Calculated properties

Task: estimate the MS2 result for the (110) surface of zinc-blende AlAs in F-43m (18.2 Å film).
Answer: electron affinity 4.34 eV
Experimentally, AlAs (F-43m) has an electron affinity of 3.5 eV (300 K).

Task: estimate the r²SCAN result for a thin (100)-oriented layer of hafnium titanate (HfTiO4) (≈12-Å-thick layer with the outermost O substituted by Te, indices in the ordered crystal's lattice basis).
Answer: electron affinity 4.63 eV

Task: estimate the GGA-PBE result for a theta-alumina(100) slab in C2/m (slab thickness = 17.4 Å).
Answer: electron affinity 2.57 eV
When Al2O3 (amorphous) is measured, the electron affinity is 3 eV.

Q: What does GGA-PBEsol give for the (311) facet of strontium hexaboride (SrB6) in Pm-3m (slab thickness = 5.0 Å)?
A: The electron affinity is 3.45 eV.

Task: estimate the LDA+SOC result for a sheet of orthorhombic GeS in Pnma (4 layers).
Answer: electron affinity 3.87 eV
In the lab, GeS (Pnma) shows an electron affinity of 4.11 eV (photoemission ionisation energy minus band gap).

Q: What does GGA-PBE give for a MgZnO2(11-20) slab in R-3m (slab thickness = 6.1 Å)?
A: The electron affinity is 3.86 eV.

Q: What does LDA give for the (11-20) facet of zinc tin antimonide (ZnSnSb2) in R3m (slab thickness = 4.4 Å)?
A: The electron affinity is 4.39 eV.

Task: estimate the GGA-PBE result for a 4H-germanium(0001) slab (19.7-Å-thick slab passivated with hydrogen).
Answer: electron affinity 3.98 eV